Task: estimate the DFT-PBE result for IrCu (No. 123).
Answer: volume 13 Å³ per atom

Task: estimate the DFT-r2SCAN result for InTlTeSe (No. 46).
Answer: volume 32 Å³ per atom

Q: What does GFN1-xTB (tight binding) give for 3C-silicon carbide (biaxial ε∥ = -0.5%, (111) plane)?
A: The volume is 11 Å³ per atom.
Measurements on unstrained SiC (F-43m) find a volume of 10.35 Å³/atom (diffraction).

Q: What does LAK give for GaAl3N4 (P3m1) (+1.6% uniaxial strain along [0001])?
A: The volume is 11 Å³ per atom.